DFT results

## Ge$_2$SeTe in No. 8, (001) biaxial strain, ε = -1.5%
SevenNet-0 (machine-learned potential) results
cell volume per atom: 26.3 Å³/atom

## MoSn3Se8, sheet
r2SCAN results
remark: not the ground state
magnetization M: 0.12 μB per atom

## LuCsCl$_2$Br$_2$ in No. 160, at a pressure of 1.5 GPa
PBEsol results
calculated minimum vertical band gap: 4.393 eV

## MnGeBr$_4$ in No. 12
PBEsol+DMFT results
maximum PM-phase persistent d-shell moment: 4.870 μ_B
maximum equal-time d-shell moment: 4.883 μ_B

## Au$_2$ZrSc$_3$ in No. 123
PBEsol results
cell volume per atom: 20.1 Å³/atom

## IrYSi$_3$ in No. 107
PBEsol results
cell volume per atom: 16.8 Å³/atom

## Ni$_3$Pd$_3$PtFe in No. 25
vdW-DF-cx results
magnetization M: 0.77 μB per atom

## RuSe$_2$ (ruthenium diselenide) in No. 164
rev-vdW-DF2 results
N(E) within ~0.2 eV of E$_F$: 1.288 states/eV per atom
mean magnitude of the group velocity on the Fermi surface: 2.744 10⁵ m/s
isotropic shear modulus μ (Hill approximation): 18.83 GPa
isotropic Young's modulus in the Voigt–Reuss–Hill (VRH) scheme: 51.43 GPa
ΔE relative to the pyrite structure: 284.1 meV atom⁻¹
Poisson's ratio (Voigt–Reuss–Hill average): 0.366

## Co$_6$RhRu$_3$ in No. 156, +1.5% [1-100] uniaxial strain
HSEsol results
spin polarization near the Fermi level: -17.71 %
maximum site-projected spin moment: 2.227 μ_B

## Ti2Co3Si in P63/mmc
HSE06 results
K$_0$: 226 GPa

## CaFr$_4$P$_2$ in No. 166
PBEsol results
calculated bandgap: 0.00 eV

## In3Ga5N7Sb in Pm
PBEsol results
N(E) within ~0.4 eV of E$_F$: 0.105 states/eV per atom

## rock-salt VN in Fm-3m, at 8 GPa
PBEsol+DMFT results
maximum PM-phase persistent d-shell moment: 0.369 μ_B
maximum equal-time d-shell moment: 1.763 μ_B
quasiparticle mass enhancement 1/Z: 1.514

## BiInK$_2$I$_6$ in No. 146
PBEsol results
lowest optical phonon frequency at Γ (imaginary shown as negative): 27.33 cm^-1

## Ag2HgGeSOTe2 in P1, -0.5% biaxial strain in the (001) plane
PBEsol results
distance from silver to the furthest atom in its first coordination sphere: 2.952 Å
perpendicular strain ε$_⊥$ along the (001) normal: 0.668 %

## In3PAs2 in Imm2, +1.6% biaxial strain in the (001) plane, other dimensions held
PBEsol results
total energy per atom referenced to zero strain: 5.354 meV atom⁻¹
half-trace of the in-plane stress tensor (compression negative): 1.922 GPa

## AlZn$_2$Ti$_5$ in No. 139
PET-MAD-S 1.6 (machine-learned potential) results
remark: without LO-TO splitting
highest Γ-point phonon frequency: 299 cm^-1

## GaFe$_6$Ge in No. 123
TM results
cell volume per atom: 11.7 Å³/atom

## C$_{18}$H$_{14}$O$_2$S$_2$ in No. 2
sX-LDA results
calculated minimum vertical band gap: 1.361 eV

## Ta$_2$O$_5$ (ditantalum pentoxide) in No. 12, +4.5% shear deformation between [001] and [010]
HSE06+BSE results
median of the optical transition energies: 7.002 eV

## GaFeMn$_2$ in No. 216
mBEEF results
remark: doubtful
cell volume per atom: 12.4 Å³/atom

## CClF3 in Cmc21, at 3 GPa
HSE06+D3 results
remark: doubtful
hole effective mass m$_h$* harmonically averaged over directions: 5.628 m_e

## Sr3Zr2O7 in I4/mmm
HSE06 results
calculated minimum vertical band gap: 5.072 eV

## FeB-type manganese monoboride in No. 62, (010) biaxial strain, ε = +1.5%
SevenNet-0 (machine-learned potential) results
cell volume per atom: 8.4 Å³/atom
experimental value: unstrained MnB (Pnma): volume 8.58 Å³/atom (diffraction)

## CrRuCo4Al2 in R-3m
r2SCAN results
N(E) within ~0.2 eV of E$_F$: 0.351 states/eV per atom
spin polarization near the Fermi level: 90.55 %
isotropic shear modulus μ (Hill approximation): 107.9 GPa
isotropic Young's modulus in the Voigt–Reuss–Hill (VRH) scheme: 276.8 GPa
elastic constant C$_{11}$: 390.6 GPa
elastic constant C$_{12}$: 140.6 GPa

## In3VO7 in R3m
HSE06 results
cell volume per atom: 14.8 Å³/atom

## HfZrTi2Pd4Cu4Zn4 in I-42m
r2SCAN results
cell volume per atom: 14.8 Å³/atom

## Sn$_2$CoNiLa in No. 129
PBEsol results
formation energy: -0.51 eV per atom

## Zn$_3$Cd$_2$MgTe$_6$ in No. 156
HLE16 results
calculated bandgap: 1.78 eV

## Sr3RuFe2S9 in P-3m1
r2SCAN results
remark: doubtful
formation energy: -0.98 eV per atom

## Os$_4$Sr$_2$GeP$_3$ in No. 38, at a pressure of 6 GPa
PBEsol results
N(E) within ~0.2 eV of E$_F$: 0.377 states/eV per atom

## nickeline (nickel monoarsenide) in No. 194
r2SCAN results
cell volume per atom: 14.1 Å³/atom
experimental value: volume 14.07 Å³/atom (diffraction)